Calculated properties

Compound & Space group & Case & Functional & Remark & Result & observed \\
\hline
V$_{2}$GeO & #160 & - & DFT-HSE06 & doubtful: the cell isn't fully relaxed & volume 11.2 Å³/atom & - \\
ZrPbO4 & I41md & - & DFT-HSE06 & without LO-TO splitting & highest zone-center phonon 743 cm-1 & - \\
H$_{2}$SeCl & #1 & under 8 GPa & rVV10 & - & volume 13.8 Å³/atom & - \\
Pd$_{4}$SiGe & #74 & - & PBEsol+DMFT & - & largest lasting moment of a d shell in the paramagnet 0.000 μB; largest instantaneous moment of a d shell 0.738 μB; mass enhancement of the quasiparticles 1.017 & - \\
NaFeS$_{3}$ & #148 & - & DFT-r2SCAN & - & formation energy -0.45 eV/atom & - \\
WAg$_{2}$ & #71 & - & rev-vdW-DF2 & - & formation energy 0.80 eV/atom & - \\
stannite Cu$_{2}$ZnSiTe$_{4}$ & - & -1.2% isotropic strain within the (100) plane & DFT-r2SCAN & - & lattice constant c 11.76 Å; density 5.771 g/cm³; mean distance to the nearest neighbour 2.560 Å; shortest distance from Te to its first shell of neighbours 2.544 Å; longest distance from Te to its first shell of neighbours 2.664 Å; strain normal to the (100) plane 1.322 % & unstrained Cu2ZnSiTe4 (stannite, I-42m): density 5.77 g/cm³ (300 K, X-ray); unstrained Cu2ZnSiTe4 (tetragonal, I-42m): a = 5.961, c = 11.789 Å \\
RuRh$_{2}$Pd & #123 & - & DFT-r2SCAN & - & resistivity times mean free path, ρλ (in the basal plane) 4.279 10⁻¹⁶ Ω m²; resistivity times mean free path, ρλ (along c) 7.239 10⁻¹⁶ Ω m² & - \\
Mg$_{4}$CuGa & #97 & +1.5% isotropic strain within the (100) plane & DFT (LDA) & - & calculated band gap 0.00 eV & - \\
scheelite lutetium niobate & #88 & +1% isotropic strain within the (001) plane & DFT-PBEsol & - & lowest optical phonon at the zone centre (negative if imaginary) 104.4 cm⁻¹; mean electronic relative permittivity 5.015; long-wavelength refractive index (mean over directions) 2.239; birefringence (extraordinary less ordinary index) -0.088 & - \\
NaAgO & #67 & - & DFT-PBEsol & - & hole mass (harmonic mean over directions) 0.625 m_e; shear modulus (Hill average) 23.89 GPa; Young's modulus (Hill average) 63.20 GPa; Poisson's ratio (Hill average) 0.323; longitudinal speed of sound in a polycrystal 4.124 km/s & - \\
AlB$_{3}$N$_{4}$ & #215 & under 16 GPa & DD-RSH-CAM & - & calculated band gap 5.88 eV & - \\
RuRh3 & Pmmm & - & PET-OMAD-S (machine-learned potential) & - & shear modulus (Hill average) 189.8 GPa; Young's modulus (Hill average) 466.8 GPa; Poisson's ratio (Hill average) 0.230; longitudinal speed of sound in a polycrystal 6.538 km/s; transverse speed of sound in a polycrystal 3.872 km/s; elastic Debye temperature 537.0 K & Rh0.75Ru0.25 (alloy, Fm-3m): Debye temperature 396.9 K (calorimetric, from 1.4 to 4.2 K data, low-temperature specific heat) \\
CuReO$_{4}$ (copper(I) perrhenate) & #82 & - & DFT-PBEsol & - & formation energy -1.27 eV/atom & - \\
NbRh$_{2}$Cu & #123 & - & DFT-PBEsol & - & bulk modulus 246 GPa & - \\
YTaO$_{4}$ (yttrium tantalate) & #36 & - & DFT-HSE06 & - & formation energy -3.37 eV/atom & YTaO4 (M' monoclinic, P2/c): formation enthalpy -2067 kJ/mol (powder, 298 K, oxide melt solution calorimetry with literature oxide enthalpies) \\
TeO$_{2}$ (tellurium dioxide) & #41 & - & rVV10 & - & formation energy -0.94 eV/atom & TeO2 (P41212): formation enthalpy -77.3 kcal/mol (298 K) \\
ScAgAl & #38 & - & PET-OMat-S (machine-learned potential) & - & formation energy -0.39 eV/atom & - \\
Bi$_{2}$Se$_{2}$Te & #12 & - & r2SCAN+D3(BJ) & - & lattice constant a 7.335 Å; lattice constant b 4.234 Å; lattice constant c 10.24 Å; density 7.564 g/cm³; mean distance to the nearest neighbour 2.940 Å; mean distance from Se to its 3 nearest neighbours 2.867 Å & Bi2Se2Te (skippenite, R-3m): density 7.94 g/cm³ (calculated from X-ray cell) \\
NiCuZnAl & #216 & - & DFT-HSE06 & - & calculated band gap 0.00 eV & - \\
ScPdAg & #107 & - & DFT (LDA) & - & formation energy -0.61 eV/atom & - \\
Zn5SSe2Te2 & R3m & - & DFT-r2SCAN & - & formation energy -0.71 eV/atom & - \\
TiAl2 & P6222 & on the lattice of TiSi2 & DFT-HSE06 & - & calculated band gap 0.00 eV & - \\
Al$_{2}$Ga$_{4}$PAs$_{5}$ & #25 & - & DFT-r2SCAN & doubtful & electron effective mass 0.10 m_e & - \\
NiWO$_{4}$ (nickel tungstate) & #13 & +0.75% isotropic strain within the (010) plane & optB88-vdW & not the ground state & largest spin moment on one atom 1.564 μB & NiWO4 (P2/c): ordered moment 2.25 μB (for Ni, by neutron diffraction, on a single crystal) \\
half-Heusler ScPtSb & #216 & -3% isotropic strain within the (110) plane & DFT-r2SCAN & - & lowest optical phonon at the zone centre (negative if imaginary) 153.8 cm⁻¹; mean lattice thermal conductivity at 300 K 14.54 W/(m K); mean lattice thermal conductivity at 300 K with a single isotope of each element 14.65 W/(m K) & - \\
InAl$_{4}$PAs$_{4}$ & #160 & uniaxial [0001] strain of +0.75% & GFN1-xTB (tight binding) & - & energy relative to the unstrained cell 0.369 meV/atom; uniaxial stress, positive in tension 0.672 GPa & - \\
LiSe8 & C2/m & - & DFT (LDA) & - & formation energy -0.04 eV/atom & - \\
CsLiPbF6 & P312 & - & SevenNet-l3i5 (machine-learned potential) & - & lowest optical phonon at the zone centre (negative if imaginary) 45.82 cm⁻¹ & - \\
W$_{2}$Rh & #227 & keeping the Cr$_{2}$Rh lattice & rev-vdW-DF2 & - & density of states within about 0.2 eV of the Fermi level 0.526 states/eV per atom & - \\
Li$_{2}$TlAsS$_{4}$ & #121 & - & PET-MAD-S 1.6 (machine-learned potential) & - & formation energy -0.79 eV/atom & - \\
Sc$_{2}$MgO$_{4}$ & #160 & - & rigid-ion Morse (force field) & - & shear modulus (Hill average) 52.11 GPa; Young's modulus (Hill average) 141.2 GPa; elastic constant C11 264.6 GPa; elastic constant C12 197.7 GPa; elastic constant C13 86.14 GPa; elastic constant C33 226.1 GPa & - \\